First-principles data

Q: What does HSE12s give for a (110)-oriented surface of W2MoGe3Si3 (I4mm) (9.2-Å-thick slab)?
A: The theoretical band-gap energy is 0.00 eV.

Task: estimate the PBEsol result for FrAt (francium astatide) (Pm-3m).
Answer: G_Hill 7.25 GPa, VRH-averaged elastic modulus E 18.10 GPa, C11 21.79 GPa, C12 7.11 GPa and C44 7.18 GPa

Task: estimate the r2SCAN result for a neutral Hf-on-Sc antisite in ScHf4In5 (P4/mmm) (40-atom supercell, elemental reference states).
Answer: E_f 0.70 eV

Task: estimate the PBEsol result for La on the Sc site in a sheet of ScInS3 (substitution level 1/4) (remark: doubtful).
Answer: ionization potential (IP) 6.36 eV

Q: What does PET-OMAD-S+D3(BJ) (machine-learned potential) give for GaSe (C2/m)?
A: The V/N is 22.7 A^3/atom.
In the lab, GaSe (P63/mmc) shows a volume of 24.24 Å³/atom (diffraction).

Task: estimate the PBEsol result for Sc2GaAlN4 (C2/m).
Answer: V/N 10.0 A^3/atom

Task: estimate the WC result for a (100)-oriented surface of ScZrSi (P4/nmm) (4.0-Å-thick slab).
Answer: electronic DOS in a window of about ±0.2 eV centered on the Fermi energy 1.485 states/eV per atom

Task: estimate the PBEsol result for a substitutional Na impurity in face-centered cubic gold (substitution level 1/27) (remark: doubtful).
Answer: electronic DOS in a window of about ±0.4 eV centered on the Fermi energy 0.281 states/eV per atom

Q: What does r2SCAN+D3(BJ)-ATM give for an ultrathin sheet of ordered Hf0.4Zr0.6Se2 (C2/m) (layer number N = 1)?
A: The ΔHf is -1.49 eV atom⁻¹.

Task: estimate the PBEsol result for the (11-20) surface of RbHoS2 (R-3m) (4.0 Å film) (remark: not the ground state).
Answer: surface formation energy 0.49 J/m^2

Q: What does PBEsol give for a (110)-oriented surface of TaMo8 (I4/mmm) (20.0-Å-thick slab)?
A: The theoretical band-gap energy is 0.00 eV.

Task: estimate the r2SCAN result for a neutral Sn-on-Zn antisite (site 2 of 3) in CdZn3SnO6 (R3m) (33-atom cell, from the pure elements).
Answer: E_f -0.11 eV

Task: estimate the N12-SX result for a (11-20)-oriented surface of BeCd4SSe4 (R3m) (8.2-Å-thick slab).
Answer: ionization potential (IP) 6.20 eV

Q: What does r2SCAN give for the (101) surface of epsilon-Ti2N (P42/mnm) (7.7 Å film)?
A: The mean nearest-neighbor separation is 2.026 Å, the vertical distance between the film's topmost and bottommost nuclei is 6.139 Å and the closest atom–atom distance is 1.996 Å.

Task: estimate the HSE06 result for Bi substituting for P in MgGeP2 (I-42d) (5% Bi).
Answer: theoretical width of the largest electronic gap close to EF 1.884 eV and theoretical highest occupied to lowest unoccupied eigenvalue gap 1.884 eV
In experiments on undoped MgGeP2 (sphalerite, F-43m), the band gap is 2.0 eV.

Task: estimate the r2SCAN result for LaLuO3 (lanthanum lutetium oxide) (P6_3/mmc) (remark: doubtful).
Answer: orientationally averaged effective hole mass (harmonic average) 2.758 m₀

Q: What does PET-OMat-S (machine-learned potential) give for a neutral Al monovacancy in ScAl2P3 (P-6m2) (24-atom supercell, elemental reference states)?
A: The E_f is 2.86 eV.

Task: estimate the r2SCAN result for Mo on the W site in HfWSi (Pnma) (12.5% Mo doping).
Answer: lattice constant a 6.905 Å, unit cell dimension b 3.503 Å, lattice constant c 8.157 Å, ⟨d⟩ from the doped site to its 6 NNs 2.625 Å and ΔV/V (per-atom volumes) 0.005 %

Q: What does PBEsol give for a neutral Ni-on-P antisite in SrNi6P2 (P4/mmm) (periodic cell with 36 atoms)?
A: The electronic DOS in a window of about ±0.4 eV centered on the Fermi energy is 1.194 states/eV per atom, the spin polarization near the Fermi level is -1.65 % and the largest on-site spin moment is 0.041 μB.

Q: What does BLYP give for a (110)-oriented surface of half-Heusler YbPdBi (4.7-Å-thick slab)?
A: The workfunction is 3.40 eV.

Q: What does PBEsol give for a (010)-oriented surface of Ge2Si5C (Cm) (9.2-Å-thick slab)?
A: The CBM depth below vacuum is 4.63 eV.

Q: What does HSE06 give for a neutral S monovacancy (site 1 of 3) in MgZn5S3Te3 (P3m1) (36-atom supercell, elemental reference states) (remark: doubtful: it includes the strain energy of another functional's geometry)?
A: The E_f is 3.68 eV.

Q: What does HSE06 give for MgZrPd2 (P4/mmm) (remark: doubtful: it includes the strain energy of another functional's geometry)?
A: The ΔHf is -0.79 eV atom⁻¹.

Q: What does HSE06 give for a (110)-oriented surface of TiNbO4 (I4_1md) (4.7-Å-thick slab)?
A: The theoretical band-gap energy is 0.00 eV.